Compound	Symmetry	Functional	Formation energy per atom [eV/atom]	observed
Ga4SnO8	#12	DFT-r2SCAN	-2.03	-
orthorhombic zinc germanium dinitride	-	r2SCAN+rVV10	-0.40	-
W3Mo13	#38	DFT-r2SCAN	0.00	-
ZnBe2S3	#43	DFT-r2SCAN	-1.12	-
tantalum monoarsenide (TaAs)	#109	DFT-r2SCAN	-0.64	-
La2Zr2O7	Fd-3m	DFT-r2SCAN	-3.80	formation enthalpy -4102 kJ/mol (powder, 298 K, high-temperature oxide melt drop solution calorimetry)
Ti4N	#10	DFT-r2SCAN	-0.85	-
Cu13Ag7	P1	DFT-r2SCAN	0.11	-
BaIrGa6	#123	DFT-r2SCAN	-0.48	-
SrAu2	#191	DFT-r2SCAN	-0.79	-
La2AlSb4	#115	r2SCAN+rVV10	-0.92	-
Rb2Np3Te6	#12	DFT-r2SCAN	-1.42	-